BiCdO2Br (Cmcm) by HSE => calculated VBM–CBM gap 2.9 eV [measured: BiCdO2Br (alloy, I4/mmm): band gap 2.76 eV (nanostructure, diffuse reflectance)]
Na2Li7As3 (P4/mmm) by HSE => calculated VBM–CBM gap 1.5 eV
TlI3 (C2/m) by r²SCAN => calculated VBM–CBM gap 1.2 eV
tetragonal BiY₂O₂ (I4/mmm, #139) by r²SCAN => calculated VBM–CBM gap 0.0 eV [measured: band gap 0 eV (a metal, no gap)]
tetragonal KN₃ (P4/mmm, #123) by DD-RSH-CAM => calculated VBM–CBM gap 7.3 eV
Y3CuO6 (Cmmm) by r²SCAN+rVV10 => calculated VBM–CBM gap 1.0 eV
monoclinic ordered In₀.₅Ga₀.₅S (Cm, #8) by r²SCAN+rVV10 => calculated VBM–CBM gap 1.9 eV
tetragonal UCs₄O₅ (I4/m, #87) by r²SCAN => calculated VBM–CBM gap 2.4 eV
α-MnSe by HSE06+D3 => calculated VBM–CBM gap 2.3 eV [measured: band gap 2.5 eV (NaCl type)]
triclinic BiBTeO₅ (P1, #1) by r²SCAN+rVV10 => calculated VBM–CBM gap 2.8 eV
tetragonal SnIn₂Na (P4/mmm, #123) by r²SCAN => calculated VBM–CBM gap 0.0 eV
orthorhombic Cs₃PSe₄ (Pnma, #62) by HSE => calculated VBM–CBM gap 3.0 eV
hexagonal CuK₅Sb₂ (P6₃/mmc, #194) by HSE => calculated VBM–CBM gap 1.2 eV
tetragonal AgCsF₄ (I4̄m2, #119) by HSE => calculated VBM–CBM gap 4.3 eV
triclinic HgPb₂I₆ (P1̄, #2) by HSE => calculated VBM–CBM gap 2.4 eV
SrAuTeF (P4/nmm) by HSE => calculated VBM–CBM gap 1.5 eV
half-Heusler IrTaGe by r²SCAN+D4 => calculated VBM–CBM gap 1.2 eV [measured: band gap 1.64 eV (cubic half-Heusler (LiAlSi-type), ceramic, 300 K, UV-vis diffuse reflectance)]
orthorhombic AgCs₂Sb (Cmcm, #63) by HSE => calculated VBM–CBM gap 1.7 eV
cubic PtSbP (P2₁3, #198) by HSE06+D3 => calculated VBM–CBM gap 0.9 eV
monoclinic WAlO₄ (C2/m, #12) by r²SCAN+D4 => calculated VBM–CBM gap 1.4 eV
orthorhombic AlAuS₃ (Pmma, #51) by HSE06+D3 => calculated VBM–CBM gap 1.0 eV
orthorhombic SnIn₂I₄ (Cmmm, #65) by HSE => calculated VBM–CBM gap 1.3 eV
orthorhombic CdP₂ by HSE => calculated VBM–CBM gap 2.1 eV [measured: CdP2 (P43212): band gap 2.02 eV (single crystal, 293 K)]
orthorhombic HfRaS₃ (Pnma, #62) by HSE => calculated VBM–CBM gap 1.8 eV
ε-In₂S₃ by HSE => calculated VBM–CBM gap 1.5 eV [measured: In2S3 (β, I41/amd): band gap 2.0 eV]
monoclinic Al₂VO₈P (C2, #5) by PBE0 => calculated VBM–CBM gap 6.2 eV
MgAl2HfN4 (R-3m) by HSE => calculated VBM–CBM gap 2.9 eV
Ba2InSbO6 (Fm-3m) by G0W0 with spin-orbit coupling => calculated VBM–CBM gap 3.1 eV
rhombohedral Au₃Rb₃Sb₂ (R3̄m, #166) by r²SCAN+rVV10 => calculated VBM–CBM gap 1.3 eV
orthorhombic LaTeCl (Pnma, #62) by DD-r²SCANH with spin-orbit coupling => calculated VBM–CBM gap 1.7 eV
RbH2AsO4 (Fdd2) by HSE => calculated VBM–CBM gap 6.0 eV
rhombohedral PtPbS (R3, #146) by HSE => calculated VBM–CBM gap 0.5 eV